Calculated properties

palladium (Fm-3m) by GGA-PBE → bulk modulus 169 GPa [measured: bulk modulus 176 GPa (polycrystal)]
europium (Im-3m) by PBE+D3 → bulk modulus 16 GPa [measured: Eu (bcc, Im-3m): bulk modulus 8.3 GPa (300 K)]
CuAl2-type Zr2Ni by revPBE → bulk modulus 114 GPa [measured: bulk modulus 119 GPa (CuAl2 type (C16), extrapolated to 0 K)]
fluorite-type barium difluoride by PET-OMat, Reuss's bound at 300 K, on a structure that the potential relaxed and DFT didn't → bulk modulus 48 GPa [measured: bulk modulus 55.5 GPa (single crystal, 295 K, from single-crystal elastic constants)]
CuMnO2 (C2/m) by revPBE+D3 → bulk modulus 116 GPa [measured: bulk modulus 116 GPa (monoclinic distorted delafossite, powder, synchrotron XRD in diamond anvil cell)]
alpha-Sr3(PO4)2 (R-3m) by r2SCAN+D4 → bulk modulus 100 GPa [measured: bulk modulus 89.5 GPa (powder, room-temperature synchrotron XRD in multianvil press to 20 GPa)]
Cu12Sb4S13 (I-43m) by vdW-DF2 → bulk modulus 47 GPa [measured: bulk modulus 56.4 GPa (cubic tetrahedrite, low-pressure region, synchrotron X-ray diffraction in diamond anvil cell)]
cobalt ferrite (Imma) by PET-OMat, Reuss's bound at 300 K, on a structure that the potential relaxed and DFT didn't → bulk modulus 155 GPa [measured: CoFe2O4 (inverse spinel, Fd-3m): bulk modulus 179.4 GPa (298 K, reciprocal of measured compressibility)]